Q: What does DFT (LDA) give for rock-salt ScN [Fm-3m]?
A: The volume per atom is 11 Å3/atom.
Experiment gives it a volume of 10.94 Å³/atom (diffraction).

Q: What does PET-OMAD-S (machine-learned potential) give for tetragonal TlScSe<sub>2</sub> [I4/mcm]?
A: The volume per atom is 27 Å3/atom.

Q: What does DFT-PBEsol give for trigonal Zr<sub>2</sub>TaC<sub>3</sub> [P-3m1]?
A: The volume per atom is 12 Å3/atom.

Task: estimate the DFT-PBEsol result for marcasite-type iron diselenide [Pnnm] (-1.2% biaxial strain in the (100) plane).
Answer: volume per atom 16 Å3/atom
Experiment gives unstrained FeSe2 (Pnnm) a volume of 16.52 Å³/atom (198 K, diffraction).

Q: What does DFT (LDA) give for AuCu3-type YIn<sub>3</sub>?
A: The volume per atom is 23 Å3/atom.
In experiments on it, the volume is 24.33 Å³/atom (diffraction).

Task: estimate the DFT-PBEsol result for hexagonal YGa<sub>2</sub> [P6/mmm] (+1.2% biaxial strain in the (0001) plane).
Answer: volume per atom 20 Å3/atom
In the lab, unstrained YGa2 (P6/mmm) shows a volume of 21.05 Å³/atom (diffraction).

Task: estimate the DFT (LDA) result for cubic LiPdAl<sub>2</sub> [Fm-3m].
Answer: volume per atom 13 Å3/atom
Experimentally, it has a volume of 13.81 Å³/atom (diffraction).

Task: estimate the PW91 result for antifluorite dilithium selenide.
Answer: volume per atom 19 Å3/atom
In experiments on it, the volume is 18.05 Å³/atom (diffraction).

Task: estimate the DFT-PBEsol result for aluminium arsenide (+1.5% uniaxial strain along [111]).
Answer: volume per atom 23 Å3/atom
In experiments on unstrained AlAs (F-43m), the volume is 22.67 Å³/atom (diffraction).

Task: estimate the GFN1-xTB (tight binding) result for tetragonal B<sub>3</sub>N<sub>2</sub>As [I-4m2] (-1% uniaxial strain along [100]).
Answer: volume per atom 8 Å3/atom

Q: What does DFT-PBE give for fcc lanthanum metal [Fm-3m]?
A: The volume per atom is 37 Å3/atom.
In the lab, it shows a volume of 37.30 Å³/atom (diffraction).

Task: estimate the PBE+D3(BJ) result for rhombohedral Sb [R-3m] (at 2 GPa).
Answer: volume per atom 29 Å3/atom
When Sb (R-3m) at ambient pressure is measured, the volume is 29.99 Å³/atom (78 K, diffraction).

Q: What does LAK give for CuAu-ordered Ga<sub>0.5</sub>Al<sub>0.5</sub>N [P-4m2]?
A: The volume per atom is 11 Å3/atom.

Q: What does DFT-PBEsol give for cubic ordered Zn<sub>0.75</sub>Hg<sub>0.25</sub>S [P-43m]?
A: The volume per atom is 21 Å3/atom.

Task: estimate the PET-OMAD-S (machine-learned potential) result for gallium monoarsenide.
Answer: volume per atom 23 Å3/atom
Experimentally, it has a volume of 22.59 Å³/atom (diffraction).

Q: What does DFT-PBEsol give for 2H-carborundum [P6<sub>3</sub>mc] (-0.5% biaxial strain in the (10-10) plane)?
A: The volume per atom is 10 Å3/atom.
In the lab, unstrained SiC (P63mc) shows a volume of 10.34 Å³/atom (diffraction).

Task: estimate the revPBE result for tetragonal Hf<sub>2</sub>Pd [I4/mmm] (+1% biaxial strain in the (001) plane).
Answer: volume per atom 20 Å3/atom
Experimentally, unstrained Hf2Pd (I4/mmm) has a volume of 19.48 Å³/atom (diffraction).

Q: What does DFT-PBEsol give for rhombohedral ZrSiC<sub>2</sub> [R3m]?
A: The volume per atom is 13 Å3/atom.

Task: estimate the DFT (LDA) result for Cr3Si-type trimolybdenum silicide.
Answer: volume per atom 14 Å3/atom
Measurements on it find a volume of 14.64 Å³/atom (diffraction).

Q: What does PET-OMAD-S (machine-learned potential) give for rock-salt NaCl [Fm-3m] (at 2 GPa)?
A: The volume per atom is 21 Å3/atom.
Experimentally, NaCl (Fm-3m) at ambient pressure has a volume of 22.43 Å³/atom (diffraction).

Q: What does DFT-PBE give for WMoIrAg [Pmm2]?
A: The volume per atom is 16 Å3/atom.

Q: What does DFT-PBE give for zinc-blende ZnS [F-43m]?
A: The volume per atom is 20 Å3/atom.
In the lab, it shows a volume of 19.78 Å³/atom (diffraction).

Q: What does DFT (LDA) give for half-Heusler niobium iron antimonide?
A: The volume per atom is 17 Å3/atom.

Task: estimate the DFT (LDA) result for rhombohedral sodium azide [R-3m] (at 5 GPa).
Answer: volume per atom 12 Å3/atom

Q: What does DFT-r2SCAN give for tetragonal TaTiWC<sub>3</sub> [I4mm]?
A: The volume per atom is 11 Å3/atom.

Q: What does DFT-PBEsol give for rhombohedral ordered In<sub>0.5</sub>Ga<sub>0.5</sub>N [R3m] (+1% uniaxial strain along [0001])?
A: The volume per atom is 13 Å3/atom.

Q: What does DFT-r2SCAN give for CaGaO [P4/nmm]?
A: The volume per atom is 16 Å3/atom.

Q: What does DFT-r2SCAN give for columbium?
A: The volume per atom is 18 Å3/atom.
When it is measured, the volume is 18.07 Å³/atom (diffraction).

Task: estimate the DFT-PBEsol result for zinc-blende GaP [F-43m].
Answer: volume per atom 20 Å3/atom
In experiments on it, the volume is 20.24 Å³/atom (diffraction).

Q: What does PET-OMAD-S (machine-learned potential) give for alpha-quartz silicon(IV) oxide [P3<sub>1</sub>21] (-2.4% biaxial strain in the (0001) plane)?
A: The volume per atom is 12 Å3/atom.
When unstrained SiO2 (P3221) is measured, the volume is 12.55 Å³/atom (diffraction).

Q: What does PET-OMAD-S (machine-learned potential) give for PbGeSeTe [R3m]?
A: The volume per atom is 27 Å3/atom.

Q: What does CHGNet 0.3.0 (machine-learned potential) give for Ti<sub>2</sub>AlN MAX phase?
A: The volume per atom is 13 Å3/atom.